First-principles data

compound  symmetry  system  method  remark  result  measured
ordered Ga₁.₅Al₀.₅O₃  R3, No. 146  +0.8% biaxial strain in the (0001) plane  RPBE  -  calculated band gap 3.4 eV  Ga1.5Al0.5O3 (alloy, monoclinic beta, C2/m): band gap 5.15 eV (film, XPS energy loss onset)
In₂CS  P3m1, No. 156  -  PBEsol  doubtful  C44 19.43 GPa; Poisson's ratio (Hill) 0.315; polycrystalline P-wave velocity 4.555 km/s; aggregate shear-wave velocity VS 2.368 km/s; elastic-constant Debye temperature TD 287.9 K  -
SnSiO4  Cmmm  +4.5% shear strain between [001] and [010]  r2SCAN  -  calculated minimum vertical band gap 2.997 eV  -
ScVF₆  P3̄1m, No. 162  -  HSE06  -  calculated band gap 0.0 eV  -
Sn4S5Se3  R3m  -0.8% biaxial strain in the (0001) plane  HSE06@PBE  -  calculated band gap 1.1 eV  unstrained SnS1.25Se0.75 (alloy, P-3m1): optical gap 1.71 eV (300 K, piezoreflectance)
LiCuB2C2  Imm2  +0.8% uniaxial strain along [001]  PET-OMAD-S (machine-learned potential)  -  energy difference ΔE with respect to the unstrained lattice 0.627 meV/atom; uniaxial tensile stress (negative in compression) 3.191 GPa  -
A15 Mo3Pt  Pm-3n  -  PBE  doubtful: the average over energy may be far from the value at the Fermi level itself, and can even change the other way  mean density of states in a window of roughly ±0.2 eV centred on EF 1.065 states/eV per atom  -
Fe₂InSb  P6̄m2, No. 187  -  rSCAN  doubtful: it includes the strain energy of another functional's geometry  formation energy from the elements 0.1 eV per atom  -